Simulation summary

| Formula | Symmetry | System | Functional | Remark | Result | measured |
|---|---|---|---|---|---|---|
| Fe2PtNi | Pmmm | (110) surface plane, 6.4 Å thick film | DFT (PBEsol) | - | net moment 1.70 μB/atom | - |
| α-molybdenum trioxide | - | 2D slab, 2-layer | rev-vdW-DF2 | - | calculated smallest direct gap 2.559 eV | MoO3 (orthorhombic alpha-MoO3, Pnma): smallest direct gap 3.2 eV (nanostructure, diffuse reflectance spectroscopy) |
| In2GaSb2As | Cm | (010) surface plane, 4.5 Å thick film | r²SCAN+D4 | - | electron affinity 3.74 eV | - |
| fluorite-type AuGa2 | - | - | DFT (PBEsol) | doubtful: it includes the strain energy of another functional's geometry | energy of formation -0.23 eV/atom | - |